compound, symmetry, system, measured, theory, remark, result
LaGdNi4Ga2, P-6m2, -, -, PBEsol, -, unit-cell parameter a 4.131 Å; lattice constant c 9.151 Å; calculated density 8.233 g/cm3; mean nearest-neighbour (NN) spacing 2.513 Å; shortest Gd–neighbor distance in the first coordination shell 2.694 Å; distance from gadolinium to the furthest atom in its first coordination sphere 3.236 Å
C8O4Se2, Pnnm, at 2 GPa, "C8O4Se2 (Pnnm): a = 4.155, b = 8.943, c = 11.601 Å (crystal structure determination, on the paper's own axes)", r2SCAN+D3(BJ), -, unit-cell parameter a 3.781 Å; cell parameter along the b axis 8.694 Å; lattice constant c 11.38 Å; calculated density 2.824 g/cm3; mean nearest-neighbour (NN) spacing 1.348 Å; shortest C–neighbor distance in the first coordination shell 1.201 Å
Se, C2221, -0.5% uniaxial strain along [100], "unstrained Se (hexagonal, P3121): density 4.8 g/cm³ (300 K)", rev-vdW-DF2, -, unit-cell parameter a 5.357 Å; cell parameter along the b axis 8.963 Å; lattice constant c 4.678 Å; calculated density 4.670 g/cm3; mean nearest-neighbour (NN) spacing 2.309 Å; shortest Se–neighbor distance in the first coordination shell 2.309 Å
Ba2GdSbO6, Fm-3m, -, "a = 8.48 Å (300 K, synchrotron powder XRD), density 7.054 g/cm³", PBEsol, -, unit-cell parameter a 8.459 Å; calculated density 7.128 g/cm3; mean nearest-neighbour (NN) spacing 2.219 Å
Ir8Ni, I4/mmm, (110)-plane biaxial strain: +2%, -, r2SCAN, -, unit-cell parameter a 8.117 Å; lattice constant c 3.901 Å; calculated density 20.64 g/cm3; mean nearest-neighbour (NN) spacing 2.694 Å; shortest Ir–neighbor distance in the first coordination shell 2.690 Å; distance from iridium to the furthest atom in its first coordination sphere 2.778 Å
Fe3CoMn2, C2/m, (001)-plane biaxial strain: -0.8%, -, PBEsol, doubtful, unit-cell parameter a 7.732 Å; cell parameter along the b axis 3.407 Å; lattice constant c 4.919 Å; calculated density 9.089 g/cm3; mean nearest-neighbour (NN) spacing 2.416 Å; shortest Fe–neighbor distance in the first coordination shell 2.421 Å
beta-PbO2, P42/mnm, +1% biaxial strain in the (001) plane, "unstrained PbO2 (P42/mnm): density 9.37 g/cm³ (298 K); unstrained PbO2 (rutile, P42/mnm): a = 4.93, c = 3.37 Å", r2SCAN, -, unit-cell parameter a 5.043 Å; lattice constant c 3.384 Å; calculated density 9.230 g/cm3; mean nearest-neighbour (NN) spacing 2.179 Å; shortest Pb–neighbor distance in the first coordination shell 2.179 Å; distance from lead to the furthest atom in its first coordination sphere 2.193 Å
C4H16Cl6N2Pt, Immm, uniaxial strain ∥ [100]: -0.8%, -, r2SCAN+D3(BJ), -, unit-cell parameter a 6.897 Å; cell parameter along the b axis 9.946 Å; lattice constant c 11.18 Å; calculated density 2.164 g/cm3; mean nearest-neighbour (NN) spacing 1.375 Å; shortest Pt–neighbor distance in the first coordination shell 2.333 Å